Compound; Space group; Case; Theory; Remark; Result; experiment
Ni3Ti3Ge2Si; Imm2; -; DFT (PBEsol); -; hole mass (harmonic mean over directions) 1.008 m_e; -
C6Cl4Se6Ru2; C2/m; under 2 GPa pressure; rVV10; -; hole mass (harmonic mean over directions) 1.285 m_e; -
Ga5Al3TeSe7; P3m1; -0.75% biaxial strain in the (0001) plane; DFT-LDA; -; hole mass (harmonic mean over directions) 0.261 m_e; -
CuAu-ordered copper gallium sulfide; -; -; MS0; -; hole mass (harmonic mean over directions) 0.433 m_e; CuGaS2 (I-42d): hole mass = 0.69 m_e (single crystal, Hall-effect analysis)
LiNbO3-type magnesium titanate; R3c; under uniaxial strain of +2.25% in the [1-100] direction, other dimensions fixed; MGGAC; -; hole mass (harmonic mean over directions) 2.129 m_e; -
AlBi2S4Cl; C2/m; -; r2SCAN meta-GGA; -; "hole mass (harmonic mean over directions) 0.695 m_e; shear modulus (Hill average) 20.91 GPa; Young's modulus (Hill average) 51.40 GPa; Poisson's ratio (Hill average) 0.229; longitudinal speed of sound in a polycrystal 3.327 km/s"; -
Li2RbBrCl2; Immm; +1.6% [010] uniaxial strain; DFT (PBEsol); doubtful; hole mass (harmonic mean over directions) 1.395 m_e; -
Rb2AgP; Cmcm; -; r2SCAN meta-GGA; -; "hole mass (harmonic mean over directions) 1.860 m_e; shear modulus (Hill average) 10.16 GPa; Young's modulus (Hill average) 26.49 GPa; Poisson's ratio (Hill average) 0.303; longitudinal speed of sound in a polycrystal 2.959 km/s"; -
indium gallium aluminum nitride InGaAlN3; I4mm; -; r2SCAN meta-GGA; -; hole mass (harmonic mean over directions) 0.703 m_e; -
Rb2TeSeS4; P1; -; mTASK; doubtful; hole mass (harmonic mean over directions) 1.407 m_e; -
magnesium lead sulfide MgPb3S4; C2/m; -; AK13; -; hole mass (harmonic mean over directions) 0.317 m_e; -
Ba2PbTiO6; Fm-3m; +1% biaxial strain in the (001) plane; vdW-DF-C09; -; "hole mass (harmonic mean over directions) 1.216 m_e; energy relative to the unstrained cell 2.619 meV/atom; mean in-plane stress, positive in tension 2.850 GPa"; -
cesium sodium arsenide CsNa2As; R-3m; -; rMGGAC; -; hole mass (harmonic mean over directions) 0.495 m_e; -
K2CsAsO4; I-42m; +1% [110] uniaxial strain; r2SCAN meta-GGA; doubtful; hole mass (harmonic mean over directions) 3.546 m_e; -
Pb3SSe2; P-3m1; -; WC; doubtful: the gap is so narrow that the bands may be inverted; hole mass (harmonic mean over directions) 0.113 m_e; -
copper manganese oxide CuMnO2; P-1; -; r2SCAN meta-GGA; -; "hole mass (harmonic mean over directions) 2.048 m_e; largest spin moment on one atom 3.699 μB"; ordered moment = 3.03 μB (triclinic low-temperature crednerite (C-1 setting), for Mn, 4 K, neutron powder diffraction)